{"formula": "Rh2O3(II)-type gallium(III) oxide", "case": "+1% isotropic strain within the (100) plane", "experiment": "unstrained Ga2O3 (monoclinic beta, C2/m): highest zone-centre phonon = 766.9 cm⁻¹ (single crystal, 293 K, polarized micro-Raman)", "xc": "r2SCAN", "remark": "without LO-TO splitting", "top zone-centre optical mode [cm⁻¹]": 721}
{"formula": "A-gadolinia", "case": "under +2.25% shear between [1-100] and [0001]", "experiment": "unstrained Gd2O3 (Ia-3): highest zone-centre phonon = 569 cm⁻¹ (powder, Raman)", "xc": "MACE-MPA-0 (machine-learned potential)", "remark": "without LO-TO splitting", "top zone-centre optical mode [cm⁻¹]": 457}
{"formula": "trigonal ordered InSe0.5S0.5", "sg": "P3m1", "xc": "HSE06+D3", "remark": "without LO-TO splitting", "top zone-centre optical mode [cm⁻¹]": 281}
{"formula": "rock salt strontium oxide", "sg": "Fm-3m", "case": "under +2.4% shear between [001] and [110]", "experiment": "unstrained SrO (Fm-3m): highest zone-centre phonon = 224 cm⁻¹", "xc": "sX-LDA", "remark": "without LO-TO splitting", "top zone-centre optical mode [cm⁻¹]": 242}
{"formula": "orthorhombic Zr2HgN", "sg": "Cmcm", "case": "in the unit cell of Zr2ZnN", "xc": "PET-OMat-S (machine-learned potential)", "remark": "without LO-TO splitting", "top zone-centre optical mode [cm⁻¹]": 557}
{"formula": "hexagonal RbYTe2", "sg": "P6_3/mmc", "xc": "PBEsol", "remark": "without LO-TO splitting", "top zone-centre optical mode [cm⁻¹]": 190}
{"formula": "hexagonal YCu2Al3", "sg": "P6/mmm", "xc": "HSE06", "remark": "without LO-TO splitting", "top zone-centre optical mode [cm⁻¹]": 459}
{"formula": "trigonal SrZn2Bi2", "sg": "P-3m1", "xc": "LDA", "remark": "without LO-TO splitting", "top zone-centre optical mode [cm⁻¹]": 153}
{"formula": "tetragonal Sc4NiIr3", "sg": "I4/mmm", "xc": "PBEsol", "remark": "without LO-TO splitting", "top zone-centre optical mode [cm⁻¹]": 334}
{"formula": "rhombohedral In2Ga3N3Sb2", "sg": "R3m", "xc": "MACE-MPA-0 (machine-learned potential)", "remark": "without LO-TO splitting", "top zone-centre optical mode [cm⁻¹]": 611}
{"formula": "monoclinic zirconium trisulfide (ZrS3)", "sg": "P2_1/m", "case": "+1.5% [100] uniaxial strain", "experiment": "unstrained ZrS3 (monoclinic ZrS3 type, P21/m): highest zone-centre phonon = 527 cm⁻¹ (Raman spectroscopy)", "xc": "GFN1-xTB (tight binding)", "remark": "doubtful: it relaxed to a cell whose proportions differ from the given one's by over 8%; without LO-TO splitting", "top zone-centre optical mode [cm⁻¹]": 491}
{"formula": "monoclinic magnesium sesquicarbide (Mg2C3)", "sg": "C2/m", "case": "+2.4% [001] uniaxial strain", "xc": "HSE06", "remark": "without LO-TO splitting", "top zone-centre optical mode [cm⁻¹]": 1743}
{"formula": "cubic CaZnSn", "sg": "F-43m", "xc": "PET-MAD-S 1.6 (machine-learned potential)", "remark": "without LO-TO splitting", "top zone-centre optical mode [cm⁻¹]": 198}
{"formula": "InAl5As3Bi3", "sg": "P3m1", "xc": "PET-OMAD-S (machine-learned potential)", "remark": "without LO-TO splitting", "top zone-centre optical mode [cm⁻¹]": 341}
{"formula": "monoclinic YIn2ScN4", "sg": "Pm", "case": "in the unit cell of YIn2GaN4", "xc": "PET-OMAD-S (machine-learned potential)", "remark": "without LO-TO splitting", "top zone-centre optical mode [cm⁻¹]": 653}
{"formula": "tetragonal TaPd6Sn", "sg": "P4/mmm", "xc": "PBEsol", "remark": "without LO-TO splitting", "top zone-centre optical mode [cm⁻¹]": 216}
{"formula": "chalcopyrite cadmium tin phosphide", "sg": "I-42d", "case": "under +4.5% shear between [001] and [100]", "xc": "r2SCAN", "remark": "without LO-TO splitting", "top zone-centre optical mode [cm⁻¹]": 346}
{"formula": "Ba2Sb2O7", "sg": "Imma", "xc": "r2SCAN", "remark": "without LO-TO splitting", "top zone-centre optical mode [cm⁻¹]": 735}
{"formula": "orthorhombic Al5Sb3Te3", "sg": "Pmm2", "xc": "PET-MAD-S 1.6 (machine-learned potential)", "remark": "without LO-TO splitting", "top zone-centre optical mode [cm⁻¹]": 349}
{"formula": "rhombohedral LaTlSe2", "sg": "R-3m", "case": "in the unit cell of SmTlSe2", "xc": "PBEsol", "remark": "without LO-TO splitting", "top zone-centre optical mode [cm⁻¹]": 165}
{"formula": "WTiC", "sg": "P-3m1", "xc": "PET-MAD-S 1.6 (machine-learned potential)", "remark": "without LO-TO splitting", "top zone-centre optical mode [cm⁻¹]": 656}
{"formula": "TaW2Mo", "sg": "Immm", "xc": "PET-OMAD-S (machine-learned potential)", "remark": "without LO-TO splitting", "top zone-centre optical mode [cm⁻¹]": 249}
{"formula": "monoclinic BiAsS", "sg": "C2/m", "case": "P = 1 GPa", "xc": "r2SCAN+D3(BJ)", "remark": "without LO-TO splitting", "top zone-centre optical mode [cm⁻¹]": 221}
{"formula": "orthorhombic ordered Sn0.375Ge0.375Si0.25", "sg": "Pmm2", "xc": "PBEsol", "remark": "without LO-TO splitting", "top zone-centre optical mode [cm⁻¹]": 347}